Computed values

Crystal & Space group & System & experiment & Functional & Volume [Å³ per atom] \\
\hline
WNbSe$_{2}$Te$_{2}$ & P3m1 & - & - & PBE+D3(BJ) & 23 \\
LaSi2NbO8 & I-4m2 & +1.6% biaxial strain in the (100) plane & - & DFT (PBEsol) & 12 \\
KFeSe$_{2}$O$_{8}$ & P321 & - & - & PBE+U & 17 \\
ordered Hf$_{0.5}$Ti$_{0.5}$NbN$_{2}$ & P2/m & uniaxial strain ∥ [010]: -2% & - & DFT (PBEsol) & 10 \\
Cu$_{5}$FBr$_{4}$ & I4/mmm & pressurized to 6 GPa & - & WC & 17 \\
rutile VO2 & P42/mnm & - & volume 9.77 Å³/atom (diffraction) & rev-vdW-DF2 & 10 \\
B$_{2}$PN & P$\bar{4}$m2 & - & - & DFT (PBE) & 9 \\
α-tin & Fd$\bar{3}$m & - & volume 34.19 Å³/atom (diffraction) & r2SCAN+rVV10 & 35 \\
NaTlZn$_{2}$F$_{6}$ & Pmm2 & pressurized to 5 GPa & - & WC & 13 \\
Cu$_{3}$Mg$_{2}$CdP$_{4}$ & P$\bar{4}$2m & - & - & PET-OMat-S (machine-learned potential) & 18 \\
B3 silver(I) bromide & - & - & AgBr (Fm-3m): volume 24.04 Å³/atom (diffraction) & DFT-LDA & 27 \\
Cd$_{3}$B$_{2}$Pb$_{3}$C$_{2}$ & P$\bar{6}$m2 & - & - & DFT (PBE) & 20 \\
Ge$_{4}$SiC$_{3}$ & P3m1 & pressurized to 1.5 GPa & - & r2SCAN meta-GGA & 14 \\
B2 cobalt aluminide & Pm$\bar{3}$m & - & - & DFT-LDA & 11 \\
ZnHfP$_{2}$ & R3m & pressurized to 1 GPa & - & PET-MAD-S 1.6 (machine-learned potential) & 22 \\
CrCoB8 & C2/m & - & - & PET-OMat-S (machine-learned potential) & 7 \\
ordered HfS$_{0.5}$Se$_{1.5}$ & P3m1 & - & - & PBE+D3(BJ) & 24 \\
Ta2NbWCo12 & I4/mmm & +0.8% biaxial strain in the (001) plane & - & DFT (PBEsol) & 12 \\
CdHg$_{2}$STe$_{2}$ & P3m1 & - & - & DFT (PBEsol) & 31 \\
sodium thioarsenate & I$\bar{4}$3m & - & - & DFT (PBE) & 23 \\
Al$_{2}$B$_{2}$N$_{3}$As & Pmm2 & pressurized to 2 GPa & - & rVV10 & 13 \\
boron phosphide & P6$_{3}$/mmc & uniaxial strain ∥ [1$\bar{1}$00]: +0.5% & unstrained BP (F-43m): volume 11.68 Å³/atom (diffraction) & rev-vdW-DF2 & 16 \\
IrPtGa$_{6}$ & P$\bar{6}$m2 & pressurized to 4 GPa & - & DFT (PBEsol) & 16 \\
beta-brass (CuZn) & Pm-3m & - & volume 12.77 Å³/atom (diffraction) & DFT (PBEsol) & 12 \\